Computed values

Crystal  Space group  experimental value  Method  Volume [Å³ per atom]
CuMnC<sub>2</sub>O<sub>6</sub>  P-1  -  r2SCAN+U  9.8
Rh<sub>3</sub>CoO<sub>6</sub>  R3m  -  r2SCAN+U  11.0
K<sub>2</sub>Fe<sub>2</sub>VO<sub>9</sub>P  C2/m  -  r2SCAN+U  14.6
Bi<sub>2</sub>Ge<sub>2</sub>O<sub>7</sub>  Fd-3m  -  SCAN  11.9
Sn<sub>2</sub>PdNb<sub>2</sub>  C2/m  -  DFT (PBEsol)  19.3
Nb<sub>2</sub>Fe<sub>2</sub>La<sub>2</sub>Ca<sub>3</sub>As<sub>2</sub>N<sub>6</sub>S  I4/mmm  -  r2SCAN meta-GGA  16.6
Mn5Si3-type Zr<sub>5</sub>Si<sub>3</sub>  -  volume 18.71 Å³/atom (diffraction)  r2SCAN meta-GGA  19.3
Pt<sub>3</sub>CaP<sub>2</sub>F<sub>2</sub>  P6<sub>3</sub>/mmc  -  r2SCAN meta-GGA  19.3
La2V2Ge3  Immm  -  r2SCAN meta-GGA  22.3
LaZr3N5  Cm  -  r2SCAN meta-GGA  14.3
La<sub>7</sub>B  C2/m  -  r2SCAN meta-GGA  34.2
Sc2ZrTaN5  P-1  -  r2SCAN meta-GGA  11.4